C4H6Cl4N2Te (P-1): calculated and measured properties

Volume: calculated: r2SCAN+rVV10 15.47 Å³/atom | measured: 16.34 Å³/atom (123 K, diffraction)